Computed values

Within r2SCAN+SOC, a (100) slab of Ta-Pd compound Ta3Pd (space group Cmmm, #65) (film 3.4 angstroms in thickness) is found to have a surface energy of 2.7 J/m2.
Within BEEF-vdW, a substitutional indium impurity at the iron site (In_Fe) in Rb2FeSe2O6 (space group R-3m, #166) (1 out of 4) (remark: doubtful: it includes the strain energy of another functional's geometry) is found to have a substitution energy of 0.0 eV.
Within r2SCAN+SOC, the (110) surface of W5Mo3 (space group P4/mmm) (11.1 Å film) (remark: doubtful) is found to have a density of states within about 0.2 eV of the Fermi level of 0.686 states/eV per atom.
Within hybrid DFT (HSE06), a substitutional lanthanum impurity at the titanium site (La_Ti) in cubic titanium disulfide (space group Fd-3m, #227) (1 out of 16) is found to have a theoretical widest gap near the Fermi level of 0.272 eV and a theoretical gap between filled and empty levels of 0.000 eV. As measured, TiS2 (P-3m1) has a band gap of 0.3 eV (give or take 0.1, an indirect gap, at an unstated temperature, by angle-resolved photoemission, on a nearly stoichiometric sample).
A substitutional manganese impurity at the copper site (Mn_Cu) in silver copper chloride (Ag3CuCl4) (space group I-42m, #121) (1 out of 4) was studied in hybrid DFT (HSE06) (remark: doubtful: the moment doesn't fit the electron count, so bands are partly filled on this k-mesh), where its theoretical widest gap near the Fermi level equals 1.902 eV, its theoretical gap between filled and empty levels equals 0.000 eV, its net spin moment of the cell equals 5.25 μB and its largest spin moment on one atom equals 4.521 μB.
A (100) film of In-Sn-Bi compound InSnBi (roughly 9 Å in thickness, outermost In sites occupied by Hg) was studied in DFT (PBEsol), where its work function equals 4.1 eV.
the Ti-Al-Pb compound Ti5AlPb2 (space group I4/mcm, #140) was studied in optPBE-vdW (remark: doubtful: it includes the strain energy of another functional's geometry), where its formation energy equals -0.1 eV/atom.
Within DFT (PBEsol), a (101) slab of Ruddlesden-Popper Sr3Fe2O6 (film 3.7 angstroms in thickness) (remark: not the ground state) is found to have a surface energy of 0.8 J/m2.
The neutral cadmium vacancy (V_Cd) (site 2 of 4) in Cd4Hg3S6Se (space group R3m, #160) (calculated in a cell of 42 atoms) was studied in r2SCAN+D3(BJ)-ATM (remark: doubtful: the moment doesn't fit the electron count, so bands are partly filled on this k-mesh), where its net spin moment of the cell equals 0.998 μB and its largest spin moment on one atom equals 0.169 μB.
Within vdW-DF3-opt2, the neutral sulfur vacancy (V_S) (site 4 of 7) in TaW3S7Te (space group P1, #1) (supercell size: 24 atoms, reference: pure elements) (remark: doubtful: it includes the strain energy of another functional's geometry) is found to have a formation energy of 3.4 eV.
Within hybrid DFT (HSE06), a substitutional vanadium impurity at the zirconium site in a sheet of ZrS2 (zirconium disulfide) (11.1% V doping) (remark: doubtful) is found to have a theoretical widest gap near the Fermi level of 1.334 eV and a theoretical gap between filled and empty levels of 1.334 eV.
A neutral Ag vacancy in Ca3Pd7Ag2 (space group C2/m) (36-atom cell, from the pure elements) was studied in TM (remark: doubtful: it includes the strain energy of another functional's geometry), where its formation energy equals 1.2 eV.
The (11-20) surface of RbKZn2P2 (space group P-3m1) (6.1 Å film) was studied in hybrid DFT (HSE06), where its theoretical band gap equals 1.8 eV.
Within PET-MAD-S 1.6 (machine-learned potential), barium scandium gold sulfide (BaScAuS3) (space group Cmcm, #63) is found to have a bulk modulus of 56 GPa.
A substitutional gallium impurity at the indium site (Ga_In) (next to 2 N and 2 P) in In3NP2 (space group I-4m2, #119) (1 out of 15) was studied in DFT (r2SCAN), where its substitution energy equals -0.2 eV.
A substitutional copper impurity at the silicon site (Cu_Si) in iron silicide (Fe5Si3) (space group P6_3/mcm, #193) (1 out of 12) was studied in HSEsol, where its density of states within about 0.4 eV of the Fermi level equals 0.239 states/eV per atom, its spin polarisation near the Fermi level equals -32.61 %, its net spin moment of the cell equals 46.91 μB and its largest spin moment on one atom equals 3.097 μB.
As2Te3 (space group P-1) was studied in rVV10, where its lattice constant a equals 4.156 Å, its lattice constant b equals 4.159 Å and its lattice constant c equals 10.19 Å.
Within HISS, a (101) slab of Ti-Mo-Ir compound Ti4MoIr5 (space group P4/mmm, #123) (film 8.5 angstroms in thickness) is found to have a work function of 3.8 eV.
Within HSEsol, a (11-20) slab of lead tin oxide (Pb3SnO6) (space group R-3, #148) (film 11.9 angstroms in thickness) is found to have an electron affinity of 3.9 eV.
Within optB88-vdW, MnGeO3 (space group C2/c) (remark: not the ground state) is found to have a largest spin moment on one atom of 4.537 μB. Experiment gives it an ordered moment of 4.29 μB (for Mn, 4 K, neutron powder diffraction).
Within hybrid DFT (HSE06), a substitutional copper impurity at the platinum site (Cu_Pt) in zirconium platinum silicide (ZrPtSi) (space group P6_3mc, #186) (1 out of 12) is found to have a density of states within about 0.4 eV of the Fermi level of 0.226 states/eV per atom.
A substitutional gallium impurity at the mercury site (Ga_Hg) in mercury zinc telluride (HgZn2Te3) (space group C2, #5) (1 out of 4) was studied in DFT (PBEsol), where its substitution energy equals 0.4 eV.
I substituting for Se in Ba2Zn2O2SeTe (space group P3m1) (1 in 4) was studied in DD-RSH-CAM, where its theoretical gap between filled and empty levels equals 0.000 eV.
ZnWN2 (space group P63mc) was studied in hybrid DFT (HSE06) (remark: doubtful: it includes the strain energy of another functional's geometry), where its formation energy equals -0.3 eV/atom.
Within DFT (r2SCAN), a (001) slab of Y-Ir compound Y5Ir2 (space group C2/c, #15) (film 7.1 angstroms in thickness) is found to have a density of states within about 0.2 eV of the Fermi level of 0.964 states/eV per atom.
Within DFT (r2SCAN), a substitutional silver impurity at the gold site (Ag_Au) in La-Y-Au-Zn compound LaYAuZn (space group F-43m, #216) (1 out of 8) is found to have a density of states within about 0.4 eV of the Fermi level of 0.813 states/eV per atom.
A (001) slab of Ti2BN (space group Cmcm, #63) (film 6.0 angstroms in thickness) was studied in hybrid DFT (HSE06), where its work function equals 3.4 eV.
CaMg2CdTe2Se2 (space group I4/mmm, #139) was studied in DFT (PBEsol), where its electron effective mass equals 0.23 m_e.
Within DFT (PBEsol), a (10-10) slab of Ga-Bi compound Ga3Bi (space group P6_3/mmc, #194) (film 11.4 angstroms in thickness) (remark: doubtful) is found to have a density of states within about 0.2 eV of the Fermi level of 0.289 states/eV per atom.
Pd5BiSe (space group P4/mmm) was studied in DFT (r2SCAN), where its density of states within about 0.4 eV of the Fermi level equals 0.606 states/eV per atom.
Within DFT (r2SCAN), the (100) surface of TaGeSb (space group P4/nmm) (11.1 Å film) is found to have a surface energy of 1.5 J/m2.
Within DFT (r2SCAN), a (010) slab of La6PAs5 (space group C2/m, #12) (film 6.5 angstroms in thickness) is found to have a theoretical band gap of 0.0 eV.